| crystal | symmetry | case | functional | remark | result | experiment |
|---|---|---|---|---|---|---|
| amorphous Si₃N₄, surface groups: 4.3 NH₂/nm² + 4.3 NH/nm² | - | inhibitor layer of (3-aminopropyl)triethoxysilane (bound by APTES → SiC9H22NO3* + H*, opening a bond of the surface), surface cell area 1.16 nm² | rev-vdW-DF2//r2SCAN+rVV10 | r2SCAN+rVV10 missed its lab check on layers' densities and losses; one patch of a glass that a learned potential made; sensitive to the site; the slab has a lower form; this layer may not form | saturation density of molecules, until sites are exhausted or further molecules bind over 0.5 eV more weakly than the first 1.7 molecules per nm² | - |
| amorphous SiO₂ with a methylated surface, used as a model of SiOCH, having 2.8 Si-CH₃ and 1.4 OH per square nanometer | - | PH3 adsorbed, surface cell area 1.45 nm² | r2SCAN+rVV10 | one patch of a glass that a learned potential made; the slab may have a lower form | closest approach of the molecule's P to any surface H atom 2.46 Å; net Bader charge on the adsorbed molecule 0.05 e | - |
| monoclinic HfO₂ | - | defect pair of interstitial F and substitutional Si on the Hf site (Fᵢ–Si_Hf), most favourable atomic arrangement for each defect charge | HSE06 | not checked against measurements | shift of the defect formation energy on -1.5% hydrostatic volume change, q = -1, Fermi level pinned at the valence band maximum 317 meV; shift of the defect formation energy on +1.5% hydrostatic volume change, q = -1, Fermi level pinned at the valence band maximum -287 meV; change in defect formation energy at -2% biaxial strain in the (001) plane for charge state -1, with the Fermi level at the VBM 244 meV; change in defect formation energy at +2% biaxial strain in the (001) plane for charge state -1, with the Fermi level at the VBM -398 meV; ΔEf (q = -1, EF = E_VBM) at -1% strain under uniaxial stress along [100] 126 meV; ΔEf (q = -1, EF = E_VBM) at +1% strain under uniaxial stress along [100] -132 meV | - |
| amorphous InGaZnO4 (cooled at 3 K/ps) | - | O atom (bonded to 2 In and 1 Ga; 3.21 Å from the defect) at an O vacancy (charge 0; the missing O was bonded to 1 In and 2 Ga; nearest metals Ga at 1.5 Å, Ga at 1.7 Å, In at 2.4 Å, In at 3.2 Å and Ga at 3.6 Å) | LAK on r2SCAN geometries | such values missed their lab check; a learned potential made the glass | ¹⁷O quadrupolar coupling constant C_Q 5.35 MHz | - |
| gas-phase dissociation Y(EtCp)3⁻ → Y(EtCp)2 + EtCp⁻ | - | - | ωB97M-V//ωB97X-D3(BJ) | not checked against measurements; more diffuse functions might bind the anion more | ΔE of dissociation at 0 K 2.69 eV | - |
| polar orthorhombic (Pca21) ZrO₂ with Ti on 6.25% of the cation sites | - | (001) layer biaxially strained by +1%, one Zr₃₀Ti₂O₆₄ quasirandom cell, no configurational averaging | r2SCAN | not checked against measurements | mean static relative permittivity at constant strain 29.3; κ along the surface normal of the film (static, fixed strain) 32.1; mean optical dielectric constant 5.11; clamped static relative permittivity along a (long axis) 23.0; clamped static relative permittivity along b 32.8; static relative permittivity εr along the polar c-axis at constant strain 32.1 | - |
| polar orthorhombic (Pca21) ZrO2 with Ge on 6.25% of the cation sites | - | stress-free, one quasi-random Zr30Ge2O64 cell | r2SCAN+rVV10 | - | Bader charge of Ge (average) 2.52 e; Bader charge of Zr (average) 2.69 e; Bader charge of O (average) -1.34 e | - |
| In-Ga-Zn oxide (amorphous, 1:1:2 metal atomic ratio) | - | Ga atom (bonded to 4 O; 2.63 Å from the defect) at an O vacancy (charge +2; the missing O was bonded to 1 In, 1 Ga and 2 Zn; nearest metals Zn at 2.4 Å, Zn at 2.4 Å, Ga at 2.6 Å, Zn at 3.3 Å and Ga at 3.4 Å) | r2SCAN | such values missed their lab check; a learned potential made the glass; includes a lasting rearrangement of the glass | ⁷¹Ga quadrupole coupling constant (C_Q) 27.3 MHz; electric-field-gradient (EFG) asymmetry η 0.24 | - |
| aqueous Ge-O scission with HBr as the etching species (Ge(OH)₃-OSiH₃ cluster for SiGe oxide) | - | associative mechanism, 3 additional explicit waters, preformed etchant complex at 1 mol/L | B3LYP-D4/C-PCM | this method missed its lab check | G(top) − G(bottom) at 25 °C for the two points that set the ωB97M-V barrier 40.7 kJ mol⁻¹ | - |
| Au | Fm3̄m, #225 | Nb on Au's site at the coherent twin boundary on (111) | r2SCAN | not checked against measurements | segregation energy at the site closest to the fault plane (negative = bound) 0.083 eV; segregation energy at the lowest-energy site near the fault (negative = bound) 0.023 eV | - |
| H-covered Ir(111) at a coverage of 15.7 H atoms/nm², starting from the clean surface | - | 0.76 nm² supercell | r2SCAN+rVV10 | - | average Bader charge of added H at an fcc hollow site, bonded to 3 Ir -0.11 e; average distance between an added H atom in an fcc hollow and its 3 bonded Ir neighbors 1.869 Å | - |
| gaseous Cu(OH)2⁻ | - | anion of: dihydroxocopper | ωB97M-V//ωB97X-D3(BJ) | - | spin multiplicity of the ground state 1 | - |
| the aqueous cleavage of the Si-N bond of Si(NHSiH3)2(OH)-NHSiH3 (a cluster model of silicon nitride) by F⁻ | - | 3 further explicit waters, etchant at 1 mol/L, associative path | LC-ωPBE-D3(BJ)/SMD//B3LYP-D4 | this method missed its lab check | Gibbs free energy of the reactant complex relative to the separated reactants at 25 °C 30.5 kJ mol⁻¹; Gibbs free energy of the first transition state (Si-F bond formation) relative to the separated reactants at 25 °C 54.8 kJ mol⁻¹; G_rel of the 1st intermediate (adduct, T = 25 °C, referenced to separated reactants) 38.2 kJ mol⁻¹; Gibbs energy ΔG of the 2nd intermediate (addition complex) relative to the infinitely separated reactants at 25 °C 73.7 kJ mol⁻¹; ΔG(separated reactants → product complex) at 25 °C 16.1 kJ mol⁻¹ | - |
| gas-phase reaction Co2(CO)8 → Co2(CO)7 + CO | - | - | ωB97M(2)//PBE0-D3(BJ) | not checked against measurements; far from the other functionals; a ground state's spin is unsure | enthalpy of reaction at 298 K 217.9 kJ mol⁻¹ | - |
| amorphous SiBCN network in which 8% of the atoms are hydrogen (simulation cell Si₂₈B₂₄N₅₄C₈H₁₀) | - | one N2 molecule | r2SCAN on r2SCAN+rVV10 geometries | not checked against measurements; the glass is a bond-switching model; for the intact gas, which may also react with the glass; in some cells counted from a lower form of the glass | dissolution energy at the most favourable site (referenced to the free gas, negative for binding, 5-cell median) -0.06 eV | - |
| W₂N | R3̄m, #166 | - | RPBE//rev-vdW-DF2 | not checked against measurements | free energy of formation at 200 °C from solid tungsten and N₂ gas at 1 bar, with harmonic phonons 0.105 eV per atom; free energy of formation at 300 °C from solid tungsten and N₂ gas at 1 bar, with harmonic phonons 0.134 eV per atom; free energy of formation at 400 °C from solid tungsten and N₂ gas at 1 bar, with harmonic phonons 0.162 eV per atom | - |
| H* on Mo(110) with 2.9 pre-adsorbed (CH₃)₃CN* per nm² | - | supercell area of 1.75 nm² | RPBE//rev-vdW-DF2 | the same calculation in rev-vdW-DF2 missed its lab check on clean surfaces; the clean surface's cell may differ in width | E_ads − E_ads(clean surface), positive if weaker -0.02 eV | - |
| In-Ga-Zn oxide (amorphous, 1:3:2 metal atomic ratio) | - | O atom (bonded to 1 In, 2 Ga and 1 Zn; to 2 In and 1 Ga without the defect; 2.12 Å from the defect) at an O vacancy holding one H (charge -1; as H on metal; the missing O was bonded to 2 Ga and 1 Zn; nearest metals Zn at 1.9 Å, Ga at 2.0 Å, Ga at 2.7 Å, Ga at 3.2 Å and In at 3.4 Å) | LAK on r2SCAN geometries | such values missed their lab check; a learned potential made the glass; metals trap two of the electrons, and in HSE06 such forms are almost never as stable as charge +1; the sign means little, as η is near 1 | ¹⁷O quadrupolar coupling constant C_Q 2.60 MHz | - |
| aqueous conversion of [Ge(C2H4NO2)(OH)3(H2O)] (distorted octahedral, singlet, ligand bound by 1 amine N and 1 carboxyl O) to [Ge(C2H4NO2)(OH)3] (trigonal bipyramidal, singlet, ligand bound by 1 amine N and 1 carboxyl O) | - | balanced by liquid water; ligand, in any protonation state: glycinate | PBE0-D3(BJ)/SMD//B3LYP-D4 with no outer waters | not checked against measurements | ΔG⦵ at 25 °C -17.4 kJ mol⁻¹ | - |
| (Ca, Hf) co-doped layered hexagonal GaN with 8.33% Ca and 8.33% Hf on the cation sites, layers held flat | - | zero pressure, one Ga₄₀Ca₄Hf₄N₄₈ SQS | r2SCAN | the same calculation in HSE06 missed its lab check | calculated band-gap energy (counting any defect levels) 1.6 eV | - |
| α-AlF₃ (011̄2) surface with one additional AlF₃ unit on it | - | reaction Al* + 3 F* + 2 Zn(C2H5)2(g) → AlF(C2H5)2(g) + 2 ZnF(C2H5)(g) at the added Al atom (originally bonded to 5 F), 1.92 nm² supercell | r2SCAN+rVV10 | this method missed its lab check on which materials etch | energy of the overall reaction per atom removed 4.88 eV | - |
| bare amorphous Al2O3 | - | Cl atom (bonded to Al, and to Al of the surface) of intact adsorbed AlMe2Cl, coverage 0.90 per nm² | HSE06 ΔSCF on r2SCAN+rVV10 geometries | not checked against measurements; one small patch, and a learned potential made the glass; at best metastable, as a reacted form is lower | core-level Cl 2p3/2 binding-energy shift (relative to Cl bonded to Al in gaseous AlMe2Cl) 0.11 eV | - |
| gaseous AsF5 | - | name: arsenic pentafluoride | ωB97M-V without VV10//ωB97X-D3(BJ) | - | permanent dipole moment 0.00 D | - |
| silicon oxycarbide (amorphous, 9 at% C, 0 at% H, model formula Si₄₂C₁₀O₆₄) | - | one Xe atom, bottleneck geometry for a single cell: centre to nearest atom of the empty glass 2.46 Å, ring composition 9 Si and 9 O, shortest guest–glass separation Xe···O 2.73 Å | transition-state theory on r2SCAN+rVV10 | not checked against measurements; the glass is a bond-switching model; may hold only below about 10^3 Pa; uncertain by an order of magnitude or more; a real film may be far more permeable | cell-specific log10 permeability (mol/(m s Pa), dilute gas, T = 25 °C) -40.2 | - |
| amorphous In-Ga-Zn oxide (In:Ga:Zn = 5:1:3) | - | In atom (neighbours O at 2.11, 2.12, 2.12, 2.14 and 2.15 Å; nearest metal Ga at 3.04 Å; 4.42 Å from the defect) at an O vacancy (charge +1; the missing O was bonded to 3 In and 1 Zn; nearest metals Zn at 1.9 Å, In at 2.1 Å, In at 2.2 Å, In at 2.8 Å and Zn at 3.0 Å) | r2SCAN | a learned potential made the glass; it may ionize in a larger cell; this form is never the stable one in HSE06 | l = 0 component of the spin population in the atom's PAW augmentation sphere 0.007 electrons; p contribution to the atom's net spin in its projector augmented-wave (PAW) sphere 0.003 electrons; d contribution to the atomic spin moment inside the PAW sphere 0.001 electrons | - |
| an isolated pair of neutral C and Lu atoms | - | lowest electronic state found, the interaction energy over the bare nuclei's repulsion | scalar-relativistic r2SCAN | not checked against measurements | screening function of the repulsive pair potential at 1.1 Å 0.00393; screening function of the repulsive pair potential at 1.2 Å 0.00235; screening function of the repulsive pair potential at 1.3 Å 0.00126; screening function of the repulsive pair potential at 1.4 Å 0.000486; screening function of the repulsive pair potential at 1.5 Å -6.65e-05; screening function of the repulsive pair potential at 1.6 Å -0.000456 | - |
| the gas-phase reaction InCl2(NHtBu) → InCl2 + NHtBu | - | - | a collision-limit estimate on PBE0-D3(BJ) | not checked against measurements | upper bound on log10(k∞/s⁻¹) at 200 °C -8.2; upper bound on log10(k∞/s⁻¹) at 300 °C -3.3; upper bound on log10(k∞/s⁻¹) at 400 °C 0.1 | - |
| L10 PtZn | - | - | PBEsol | - | unit-cell edge length a 2.835 Å; lattice constant c 3.473 Å | a = 2.864, c = 3.51 Å (diffraction) |
| beryllium on the boron site in freestanding monolayer h-BN | - | - | rev-vdW-DF2 | - | q at EF = E_VBM + Eg/2 -1 e | - |
| OSiO(ads) → SiO(ads) + O(ads) on Ni-terminated δ-Ni₂Si(100) (axes b < a < c) | - | - | r2SCAN+rVV10//rev-vdW-DF2 | the same calculation in rev-vdW-DF2 missed its lab check | forward activation barrier from the adsorbed reactant 0.74 eV | - |
| otherwise clean GaN(11-20) | - | reaction H2O(g) + H* → OH* + H2(g) (exchange with a surface group; the molecule's H atom bonds to the surface group's H atom, and the rest of the molecule stays on the surface) at a surface Ga atom, cell area 1.14 nm² | r2SCAN+rVV10 | its k-points omit Γ, so the gap may be too wide | slab HOMO energy vs. vacuum before reaction -5.74 eV; lowest unoccupied energy level of the starting slab with respect to vacuum -3.07 eV; slab HOMO energy vs. vacuum after reaction (any gas-phase product removed) -6.09 eV | - |
| amorphous TiO₂ surface bearing 4.1 OH groups per nm² | - | reaction Mo(CO)6 → Mo(CO)5* + CO, 1.46 nm² slab cell, gas phase at 10 Pa | transition-state theory on optB88-vdW//r2SCAN+rVV10 | r2SCAN+rVV10 missed its lab check on sticking probabilities; one patch of a glass that a learned potential made | Arrhenius activation energy referenced to the adsorbed state at 250 °C 1.31 eV; decadic logarithm of the rate coefficient in s⁻¹ for reaction out of the adsorbed state at 250 °C 0.1; log kb (base 10, backward reaction, s⁻¹) at 250 °C 6.9; log10 of the reaction probability at 250 °C -9.8 | - |